DFT (PBEsol) predicts that ZrTiSi4 [Amm2] has a lattice constant a of 3.607 Å, a b lattice parameter of 3.593 Å and a length of lattice vector c of 14.02 Å.

DFT-LDA predicts that a C40 NbSi2(0001) slab (film thickness 17.5 Å) (remark: doubtful: it includes the strain energy of another functional's geometry) has a surface formation energy of 2.62 J/m2.

DFT-LDA predicts that a two-dimensional crystal of PbSnO2 [P4mm] (3-layer slab) has a cleaving energy of 0.85 J/m2.

PET-OMAD-S (machine-learned potential) predicts that Li9Al4 [P-1] has an atomic volume of 16.3 Å³ per atom. Measurements on Li9Al4 (C2/m) find a volume of 17.14 Å³/atom (diffraction).

optB88-vdW gives a carbon substitutional on nitrogen (CN) (next to 6 Hf) in Hf3ZrN4 [Pm-3m] (x_C = 12.5%) a density of states N(E) averaged over approximately EF ± 0.4 eV of 0.295 states/eV per atom.

PBE+D3(BJ) gives a neutral sulfur-on-antimony antisite (SSb) (next to 2 S and 4 Te) in Sb4S3Te3 [P1] (40-atom supercell) an average nearest-neighbor outward relaxation at the defect site of 0.044 Å and a displacement d_max of the most displaced host atom of 0.415 Å.

DFT (PBEsol) predicts that a neutral native carbon interstitial (C_i) in calcite-type MgCO3 (30-atom supercell) has a displacement d_max of the most displaced host atom of 0.668 Å.

PBEsol+U gives a β-CuAlO2(100) slab (film thickness 7.8 Å) a computed minimum direct energy gap of 1.891 eV.